MACE-MPA-0+D3(BJ) (machine-learned potential) run on SeO2 (P1) finished: volume = 16.2 Å3/atom [experiment: SeO2 (P42/mbc): volume 14.75 Å³/atom (286 K, diffraction)]
DFT (PBEsol) run on ordered Zn0.2Cd0.8S0.8Se0.2 (P1), -1% uniaxial strain along [010] finished: volume = 24.1 Å3/atom
r2SCAN+D3(BJ) run on Cd2Ag3AsO6 (C2/m) finished: volume = 13.9 Å3/atom
HSE06+D3(BJ) run on C20H10N4S2 (P-1), at 3 GPa finished: volume = 9.6 Å3/atom
OFR2 run on Cu3SbSe4 (I-42m), -1% uniaxial strain along [001] finished: volume = 22.2 Å3/atom [experiment: unstrained Cu3SbSe4 (I-42m): volume 22.59 Å³/atom (diffraction)]
DFT (PBEsol) run on SnGaTi4 (P-6m2) finished: volume = 16.7 Å3/atom
r2SCAN+SOC run on Ta5Sc (P-62m), at 1 GPa finished: volume = 19.0 Å3/atom
PET-OMAD-S (machine-learned potential) run on antiperovskite InSc3N (Pm-3m), +1.2% biaxial strain in the (111) plane finished: volume = 17.5 Å3/atom [experiment: unstrained InSc3N (Pm-3m): volume 17.60 Å³/atom (diffraction)]